{"formula": "CoP3 (cobalt triphosphide)", "sg": "Im-3", "xc": "rev-vdW-DF2", "elastic stiffness coefficient c33 [GPa]": 324, "elastic stiffness coefficient c44 [GPa]": 113, "elastic stiffness coefficient c66 [GPa]": 113}
{"formula": "α-boron suboxide", "xc": "rev-vdW-DF2", "elastic stiffness coefficient c33 [GPa]": 460, "elastic stiffness coefficient c44 [GPa]": 176, "elastic stiffness coefficient c66 [GPa]": 230}
{"formula": "cubic Laves phase ZrMo2", "xc": "HSE06", "elastic stiffness coefficient c33 [GPa]": 286, "elastic stiffness coefficient c44 [GPa]": 76.1, "elastic stiffness coefficient c66 [GPa]": 76.1}
{"formula": "Ca4LaO(BO3)3 (LaCOB)", "sg": "Cm", "xc": "HSE06", "elastic stiffness coefficient c33 [GPa]": 159, "elastic stiffness coefficient c44 [GPa]": 34.3, "elastic stiffness coefficient c66 [GPa]": 44.7}
{"formula": "chalcopyrite copper gallium telluride", "sg": "I-42d", "xc": "HSE06", "elastic stiffness coefficient c33 [GPa]": 75.7, "elastic stiffness coefficient c44 [GPa]": 36.1, "elastic stiffness coefficient c66 [GPa]": 35.8}
{"formula": "Cs2CuCl4 (cesium tetrachlorocuprate(II))", "sg": "Pnma", "xc": "SCAN", "elastic stiffness coefficient c33 [GPa]": 26.7, "elastic stiffness coefficient c44 [GPa]": 2.3, "elastic stiffness coefficient c66 [GPa]": 4.6}
{"formula": "orthorhombic BeSiN2", "sg": "Pna21", "xc": "revPBE", "elastic stiffness coefficient c33 [GPa]": 488, "elastic stiffness coefficient c44 [GPa]": 152, "elastic stiffness coefficient c66 [GPa]": 177}
{"formula": "cubic perovskite potassium niobium oxide", "xc": "r²SCAN+D4", "elastic stiffness coefficient c33 [GPa]": 431, "elastic stiffness coefficient c44 [GPa]": 102, "elastic stiffness coefficient c66 [GPa]": 102, "experiment": "C44 90 GPa (cubic perovskite)"}
{"formula": "YbTe", "sg": "Fm-3m", "xc": "optB88-vdW", "elastic stiffness coefficient c33 [GPa]": 109, "elastic stiffness coefficient c44 [GPa]": 19.7, "elastic stiffness coefficient c66 [GPa]": 19.7}
{"formula": "szomolnokite (FeSO4·H2O)", "sg": "C2/c", "xc": "LDA", "elastic stiffness coefficient c33 [GPa]": 78.5, "elastic stiffness coefficient c44 [GPa]": 29.9, "elastic stiffness coefficient c66 [GPa]": 24.0}
{"formula": "BeAl2O4", "sg": "Pnma", "xc": "r²SCAN+D3", "elastic stiffness coefficient c33 [GPa]": 541, "elastic stiffness coefficient c44 [GPa]": 152, "elastic stiffness coefficient c66 [GPa]": 153}
{"formula": "fluorite-type strontium chloride", "xc": "LDA", "elastic stiffness coefficient c33 [GPa]": 81.9, "elastic stiffness coefficient c44 [GPa]": 11.7, "elastic stiffness coefficient c66 [GPa]": 11.7, "experiment": "C44 9.72 GPa (195 K, ultrasonic pulse echo)"}
{"formula": "UO2", "sg": "Fm-3m", "xc": "vdW-DF3-opt2", "elastic stiffness coefficient c33 [GPa]": 387, "elastic stiffness coefficient c44 [GPa]": 76.1, "elastic stiffness coefficient c66 [GPa]": 76.1, "experiment": "C44 59.7 GPa (experiment of Fritz)"}
{"formula": "zinc blende mercuric selenide", "sg": "F-43m", "xc": "AM05", "elastic stiffness coefficient c33 [GPa]": 59.3, "elastic stiffness coefficient c44 [GPa]": 23.7, "elastic stiffness coefficient c66 [GPa]": 23.7, "experiment": "C44 22 GPa (single crystal, 298 K)"}
{"formula": "MnP-type nickel monosilicide", "xc": "BLYP", "elastic stiffness coefficient c33 [GPa]": 192, "elastic stiffness coefficient c44 [GPa]": 78.7, "elastic stiffness coefficient c66 [GPa]": 95.5}
{"formula": "cubic gallium(III) phosphide", "xc": "RPBE", "elastic stiffness coefficient c33 [GPa]": 119, "elastic stiffness coefficient c44 [GPa]": 62.3, "elastic stiffness coefficient c66 [GPa]": 62.3, "experiment": "C44 70.5 GPa (single crystal, 298 K)"}
{"formula": "ceria (cerium dioxide)", "sg": "Fm-3m", "xc": "RPBE", "elastic stiffness coefficient c33 [GPa]": 314, "elastic stiffness coefficient c44 [GPa]": 40.2, "elastic stiffness coefficient c66 [GPa]": 40.2, "experiment": "C44 60 GPa (Brillouin scattering)"}
{"formula": "indium vanadate-III", "xc": "vdW-DF-cx", "elastic stiffness coefficient c33 [GPa]": 141, "elastic stiffness coefficient c44 [GPa]": 44.0, "elastic stiffness coefficient c66 [GPa]": 34.1}
{"formula": "AuGa2", "sg": "Fm-3m", "xc": "rVV10", "elastic stiffness coefficient c33 [GPa]": 70.9, "elastic stiffness coefficient c44 [GPa]": 17.7, "elastic stiffness coefficient c66 [GPa]": 17.7}
{"formula": "rock-salt YSb", "sg": "Fm-3m", "xc": "HSEsol", "elastic stiffness coefficient c33 [GPa]": 166, "elastic stiffness coefficient c44 [GPa]": 28.2, "elastic stiffness coefficient c66 [GPa]": 28.2}
{"formula": "smithsonite (zinc carbonate)", "xc": "BLYP", "elastic stiffness coefficient c33 [GPa]": 135, "elastic stiffness coefficient c44 [GPa]": 30.4, "elastic stiffness coefficient c66 [GPa]": 51.6}
{"formula": "Ti2CS", "sg": "P63/mmc", "xc": "revTPSS", "elastic stiffness coefficient c33 [GPa]": 370, "elastic stiffness coefficient c44 [GPa]": 175, "elastic stiffness coefficient c66 [GPa]": 124}
{"formula": "α-tungsten monoboride", "xc": "r²SCAN", "elastic stiffness coefficient c33 [GPa]": 618, "elastic stiffness coefficient c44 [GPa]": 243, "elastic stiffness coefficient c66 [GPa]": 270}
{"formula": "2H-molybdenum diselenide", "xc": "HSE06+D3", "elastic stiffness coefficient c33 [GPa]": 88.5, "elastic stiffness coefficient c44 [GPa]": 32.2, "elastic stiffness coefficient c66 [GPa]": 86.0, "experiment": "C33 54.9 GPa (femtosecond pump-probe), C44 17.75 GPa (Raman spectroscopy), C66 71 GPa (single crystal, micro-Brillouin light scattering)"}
{"formula": "eulytine (bismuth orthosilicate)", "xc": "HSE06", "elastic stiffness coefficient c33 [GPa]": 129, "elastic stiffness coefficient c44 [GPa]": 52.6, "elastic stiffness coefficient c66 [GPa]": 52.6}
{"formula": "rhombohedral bismuth(III) selenide", "sg": "R-3m", "xc": "PBE", "elastic stiffness coefficient c33 [GPa]": 3.4, "elastic stiffness coefficient c44 [GPa]": 1.6, "elastic stiffness coefficient c66 [GPa]": 23.3}
{"formula": "pyrite-type PtSb2", "sg": "Pa-3", "xc": "r²SCAN0", "elastic stiffness coefficient c33 [GPa]": 284, "elastic stiffness coefficient c44 [GPa]": 70.7, "elastic stiffness coefficient c66 [GPa]": 70.7, "experiment": "C44 59 GPa (pyrite, single crystal, 298 K, ultrasonic pulse-echo)"}
{"formula": "Co3O4", "sg": "Fd-3m", "xc": "r²SCAN+U", "elastic stiffness coefficient c33 [GPa]": 302, "elastic stiffness coefficient c44 [GPa]": 114, "elastic stiffness coefficient c66 [GPa]": 114}
{"formula": "NaOsO3", "sg": "Pnma", "xc": "r²SCAN", "elastic stiffness coefficient c33 [GPa]": 270, "elastic stiffness coefficient c44 [GPa]": 73.1, "elastic stiffness coefficient c66 [GPa]": 79.3}
{"formula": "rock salt chromium mononitride", "xc": "PBE+U", "elastic stiffness coefficient c33 [GPa]": 533, "elastic stiffness coefficient c44 [GPa]": 150, "elastic stiffness coefficient c66 [GPa]": 150}
{"formula": "GdB6 (gadolinium hexaboride)", "sg": "Pm-3m", "xc": "vdW-DF2", "elastic stiffness coefficient c33 [GPa]": 436, "elastic stiffness coefficient c44 [GPa]": 57.9, "elastic stiffness coefficient c66 [GPa]": 57.9, "experiment": "C44 42 GPa (single crystal, 200 K, ultrasonic)"}
{"formula": "Ca3Al2Si3O12", "sg": "Ia-3d", "xc": "rVV10", "elastic stiffness coefficient c33 [GPa]": 299, "elastic stiffness coefficient c44 [GPa]": 95.5, "elastic stiffness coefficient c66 [GPa]": 95.5, "experiment": "C44 104.6 GPa (grossular, garnet, single crystal, 298 K, 99 mol% grossular)"}